Computed values

We ran HSE06 on MgGa2SiAs4 (space group I-42m) and found that its theoretical direct gap E_g^dir is 1.61 eV.

When FeScSb2O6 (space group P2_1/c) is calculated with r2SCAN+U+rVV10, the enthalpy of formation is -1.99 eV/atom.

We ran r2SCAN on Zr3Be3Si2B (space group P-62m) and found that its bulk modulus K is 152 GPa.

We ran r2SCAN on ScNbO3 (space group Pmmn) and found that its density ρ is 5.42 g/cm^3, its E_hull (compound itself excluded from the hull) is 17 meV/atom and its cohesive energy is 7.03 eV/atom.

We ran r2SCAN+DMFT at 600 K with J = 0.95 eV and a fixed double counting on MoMn2C (space group Pnma) (j: 0.95, double counting: fixed, bands: r2scan, kelvin: 600) and found that its share of the density of states projected onto magnetic ions at the poorer gap edge in dynamical mean-field theory (0 if there is no gap or a wide band sets it) is 0.00 %.

When NaNdMnWO6 (space group P21) is calculated with r2SCAN, the shear modulus is 58 GPa and the elastic modulus is 151 GPa.

We ran HSE06 on Mg10MnBi6Te2 (space group P3m1) and found that its theoretical energy band gap is 0.76 eV.

When YAgTa2Te6 (space group P-1) is calculated with r2SCAN+rVV10 (remark: the magnetic order is undecided), the largest local moment is 0.21 Bohr magnetons, the magnetic polarization J is 0.00 T, the abs(P(E_F)) is 0.00 % and the ferromagnetic stabilization energy relative to the lowest competing magnetic order is -1 meV per magnetic atom.

When Y3Rh2Sb3 (space group R-3m) is calculated with r2SCAN, the enthalpy of formation is -1.15 eV/atom.

We ran r2SCAN on ZnGe4(NH3)2S9(110) surface (space group I2_12_12_1) and found that its surface energy is 0.13 J/m^2.

We ran r2SCAN on Mn2MoO5 (space group I4_1/amd) and found that its density ρ is 4.31 g/cm^3, its E_hull (compound itself excluded from the hull) is 120 meV/atom and its cohesive energy is 5.29 eV/atom.

We ran r2SCAN on Ag2Ir2O5 (space group Pmm2) and found that its enthalpy of formation is -0.66 eV/atom.

When NiAs-type TiSe (space group P63/mmc) is calculated with r2SCAN, the mean atomic volume is 18.1 Å3/atom. Measurements on TiSe (P63/mmc) find a volume of 17.06 Å³/atom (diffraction).

We ran r2SCAN on Ni2Cu3 (space group P4132) and found that its density ρ is 9.08 g/cm^3, its E_hull (compound itself excluded from the hull) is 64 meV/atom, its cohesive energy is 4.13 eV/atom and its DOS at E_F is 0.84 per eV per atom.

We ran r2SCAN+rVV10 on HfCoPdSn (space group F-43m) and found that its density ρ is 11.68 g/cm^3, its E_hull (compound itself excluded from the hull) is 114 meV/atom, its cohesive energy is 5.38 eV/atom and its DOS at E_F is 0.37 per eV per atom.

When Li4Hf2TiS6 (space group P21/m) is calculated with r2SCAN (remark: the magnetic order is undecided), the magnetic moment is 0.09 Bohr magnetons per atom.

We ran r2SCAN on Ti24W32C39 (space group R-3m) and found that its bulk modulus K is 302 GPa.

We ran r2SCAN on CuHg(SeO3)2 (space group P2_1/c) and found that its mean atomic volume is 14.8 Å3/atom. Experimentally, it has a volume of 14.51 Å³/atom (293 K, diffraction).

We ran r2SCAN on AlWO4 (space group I41md) and found that its density ρ is 7.58 g/cm^3 and its cohesive energy is 6.44 eV/atom. As measured, AlWO4 (C2/m) has a density of 7.69 g/cm³ (single crystal).

When Cr2SnTe5 (space group P3m1) is calculated with r2SCAN+rVV10 (remark: the magnetic order is undecided), the largest local moment is 3.29 Bohr magnetons, the magnetic polarization J is 0.32 T, the abs(P(E_F)) is 37 % and the ferromagnetic stabilization energy relative to the lowest competing magnetic order is 0.0 meV per magnetic atom.

When La2Sn2O5 (space group R-3m) is calculated with r2SCAN+rVV10, the theoretical energy band gap is 1.69 eV.

We ran r2SCAN on marcasite-type NiSe2 (space group Pnnm) and found that its magnetic moment is 0.00 Bohr magnetons per atom.

When MgScZrN3 (space group C2/m) is calculated with r2SCAN, the magnetic moment is 0.00 Bohr magnetons per atom.

We ran the RPA on the volume (on r2SCAN's orbitals) on Th2NiC (space group Cmcm) and found that its volume in the random-phase approximation is 20.42 Å3/atom.